Computed values

CaHo$_{2}$Ni$_{2}$ intermetallic (No. 12) was studied in r2SCAN (remark: 4f moments left out), where its magnetic moment equals 0.00 μ_B/atom. Within r2SCAN, barium beryllium oxide (BaBe$_{3}$O$_{4}$) (No. 182) is found to have a volume of 10.8 Å³/atom. InP with a dopant density of 1.5 × 10¹⁶ cm⁻³ over a thickness of 1.4 µm was studied in PBE phonon scattering with HSE06-matched bands in an energy-diffusion equation, where its electron drift velocity v$_{d}$ at breakdown equals 0.551 10⁷ cm/s. InGe$_{2}$SbO$_{8}$ (No. 15) was studied in r2SCAN, where its magnetic moment equals 0.00 μ_B/atom. Within r2SCAN+rVV10, half-Heusler LuNiSb is found to have an E$_{form}$ of -0.97 eV per atom. Within r2SCAN+rVV10, lead magnesium fluoride (PbMgF$_{6}$) (No. 148) is found to have a splitting between the top two valence bands at the VBM of 0.14 eV and a minimum energy spacing between the highest and second-highest valence bands near the band edge of 0.00 eV. Within r2SCAN, radium protactinium fluoride (RaPaF$_{7}$) (No. 11) is found to have a computed minimum direct energy gap of 5.04 eV. Within r2SCAN, lanthanum gold silicide (LaAuSi) (No. 109) is found to have a magnetic moment of 0.00 μ_B/atom. Within r2SCAN, ThIrIn intermetallic (No. 189) is found to have a volume of 22.7 Å³/atom. Within r2SCAN+rVV10, lead vanadium oxide (PbV$_{2}$O$_{6}$) (No. 12) is found to have a computed band gap of 2.38 eV. Experiment gives PbV2O6 (Pnma) a band gap of 2.6 eV. a 0.92-µm-thick Ga$_{3}$InP$_{4}$ layer doped at 1 × 10¹⁵ cm⁻³ was studied in PBEsol, where its energy above the parent binary compounds equals 21.0 meV atom⁻¹. The (1 3 0) face of CaBi$_{2}$ intermetallic (No. 63) was studied in PBE, where its surface energy equals 0.42 J/m2. Within r2SCAN, ZrCoGe (Pnma) is found to have a magnetic moment of 0.00 μ_B/atom. the 4H polytype of SiC containing 10^20.7 Al atoms/cm³ and 10^19.8 Ge atoms/cm³ as dopants after growth at 2075 °C with anion share 0.9 was studied in VASP (PBEsol with hybrid band edges) (remark: in holes, at the solubility limit), where its common logarithm of the doping limit per cubic centimetre equals 17.83. Within r2SCAN, Ca(OH)$_{2}$ (No. 62) is found to have an E$_{form}$ of -2.00 eV per atom. In experiments on Ca(OH)2 (P-3m1), the formation enthalpy is -986.59 kJ/mol (298 K). Within r2SCANh, yttrium platinum antimonide (YPtSb) (No. 216) is found to have a magnetic moment of 0.00 μ_B/atom. Within r2SCAN, defect pyrochlore NaSbO$_{3}$ is found to have a crystal density of 4.74 g/cm³, an energy above the lowest-energy combination of other phases of 40 meV atom⁻¹ and a cohesive energy per atom of 4.18 eV per atom. When NaSbO3 (brizziite, R-3) is measured, the density is 4.95 g/cm³ (calculated from X-ray cell). The (0 0 1) face of Pb$_{2}$LaO$_{3}$I (No. 51) was studied in DD-RSH-CAM, with the vacuum from r2SCAN+rVV10, where its ionization energy (IE) calculated with the DD-RSH-CAM hybrid functional equals 5.06 eV and its EA (DD-RSH-CAM) equals 1.38 eV. Zr$_{3}$Ga$_{2}$ intermetallic (No. 127) was studied in r2SCAN, where its magnetic moment equals 0.00 μ_B/atom. copper cadmium tin telluride (Cu$_{2}$CdSnTe$_{4}$) (No. 121) was studied in HSE06+D3, where its computed band gap equals 0.87 eV. Within r2SCAN+rVV10, scandium gallium sulfide (ScGaS$_{3}$) (No. 36) is found to have a crystal density of 3.22 g/cm³, an energy above the lowest-energy combination of other phases of 13 meV atom⁻¹ and a cohesive energy per atom of 4.80 eV per atom. Within r2SCAN+rVV10, CdAs2O6 (P-31m) is found to have an E$_{form}$ of -1.47 eV per atom. cubic perovskite CsMgCl3 (Pm-3m) was studied in HSE06, where its computed band gap equals 5.61 eV. Measurements on CsMgCl3 (P63/mmc) find a band gap of 8.5 eV. Within r2SCAN, barium platinum titanium oxide (Ba$_{2}$PtTiO$_{6}$) (No. 225) is found to have a volume of 12.9 Å³/atom.